First-principles data

1. MgHgI₂ in P6₃/mmc: HSE06 length of lattice vector a 4.162 Å, cell length c 24.70 Å
2. RbIn₅S₈ in C2/m: r²SCAN length of lattice vector a 19.12 Å, b 3.884 Å, cell length c 9.346 Å; vs measured: a = 18.953, b = 3.846, c = 9.208 Å (cell quoted from ICSD 40877, on the paper's own axes)
3. SrO3 in Aea2: HSE06 length of lattice vector a 6.045 Å, b 6.408 Å, cell length c 5.959 Å, ρ_calc 3.902 g/cm³, mean nearest-neighbour distance 1.701 Å, shortest interatomic contact 1.425 Å
4. Sr3Rh2Zn in R-3c, Ca substituting for Sr, 1 in 12: r²SCAN length of lattice vector a 8.734 Å, cell length c 14.91 Å, average bond length at the dopant site (6 nearest neighbors) 3.114 Å, lattice volume change on a per-atom basis -1.013 %
5. N₅S₅Cl in C2/c, C_N center (site 1 of 3), 1 of 20 replaced: r2SCAN+D3(BJ) length of lattice vector a 7.972 Å, b 14.21 Å, cell length c 7.184 Å, average bond length at the dopant site (2 nearest neighbors) 1.620 Å, lattice volume change on a per-atom basis 0.421 %
6. CuAl3P2Se2 in P-4m2, Sn substituting for P, 1 in 8: r²SCAN length of lattice vector a 3.914 Å, cell length c 11.27 Å, average bond length at the dopant site (4 nearest neighbors) 2.571 Å, lattice volume change on a per-atom basis 2.457 %
7. GeSi₅C₅Sn in P2: r²SCAN length of lattice vector a 4.681 Å, b 4.675 Å, cell length c 7.332 Å
8. alpha-GeSe in Pnma, Nb substituting for Ge, 12.5% Nb: r2SCAN+rVV10 length of lattice vector a 10.45 Å, b 3.780 Å, cell length c 4.627 Å, average bond length at the dopant site (3 nearest neighbors) 2.578 Å, lattice volume change on a per-atom basis -3.454 %